1. Ba3CrTaO7 (I4mm): PBE+U net magnetic moment 0.00 μB/atom
2. Cr3Co3B (Fd-3m, #227): PBE net magnetic moment 0.00 μB/atom
3. TmFe2In (Fm-3m): PBE+U net magnetic moment 1.52 μB/atom
4. wolframite-type manganese tungsten oxide, ferromagnetic configuration: PBEsol net magnetic moment 0.83 μB/atom
5. Cs2NaCoF6 (R-3m, #166), +1% equibiaxial strain in (0001), other strain components zero: r2SCAN+rVV10 net magnetic moment 0.40 μB/atom
6. MnFePtNi (Pmmm, #47), (100)-plane biaxial strain: +1%: PBEsol (remark: not the ground state) net magnetic moment 1.41 μB/atom
7. NiSc2O4 (I4/mmm, #139): r2SCAN net magnetic moment 0.27 μB/atom
8. CoPt2Ni (Cm): r2SCAN+rVV10 net magnetic moment 0.88 μB/atom
9. Mg2MnVF10 (P21/c, #14): r2SCAN net magnetic moment 0.00 μB/atom
10. NiAs-type manganese monotelluride: PBE (remark: not the ground state) net magnetic moment 2.04 μB/atom
11. MnAu2 (I4/mmm, #139), at 5 GPa: PBEsol net magnetic moment 1.33 μB/atom; vs measured: MnAu2 (I4/mmm) at ambient pressure: saturation moment per atom 1.16 μB (in a saturating field, field-induced ferromagnetic state, above 20 kOe)
12. MnFe3Ni4 (P2/m, #10), +1.5% equibiaxial strain in (001), other strain components zero: PBEsol net magnetic moment 1.55 μB/atom
13. NaCrSe2 (R-3m), +3% biaxial strain in the (0001) plane, other dimensions held: PBE+U net magnetic moment 0.75 μB/atom; vs measured: unstrained NaCrSe2 (R-3m): saturation moment per atom 0.75 μB (single crystal, in a saturating field, 2 K, SQUID magnetometry)
14. Fe2Rh3In (P-3m1, #164), (11-20)-plane biaxial strain: +1%: PBEsol net magnetic moment 1.40 μB/atom
15. manganese disulphide (MnS2) (Fd-3m, #227), +1.5% [111] uniaxial strain: PBEsol net magnetic moment 0.94 μB/atom
16. VTe2, sheet: LDA net magnetic moment 0.27 μB/atom
17. Ba2RuPbO6 (P4/mmm, #123), +1.2% [100] uniaxial strain: PBE net magnetic moment 0.28 μB/atom
18. BaMnGa4O8 (Imm2, #44): PBE+U net magnetic moment 0.36 μB/atom
19. Mo3IrO8 (R-3, #148), (0001)-plane biaxial strain: -0.8%: r2SCAN net magnetic moment 0.42 μB/atom
20. LiInV2O7 (C2, #5): r2SCAN net magnetic moment 0.00 μB/atom
21. Fe2Co4InAl (R-3m, #166), (0001)-plane biaxial strain: +3.6%: PBE net magnetic moment 1.27 μB/atom
22. rutile vanadium(IV) oxide, +1% [100] uniaxial strain: PBE net magnetic moment 0.33 μB/atom
23. P3-type NaVS2: PBEsol net magnetic moment 0.50 μB/atom
24. NbCo (P-6m2, #187): PBEsol net magnetic moment 0.32 μB/atom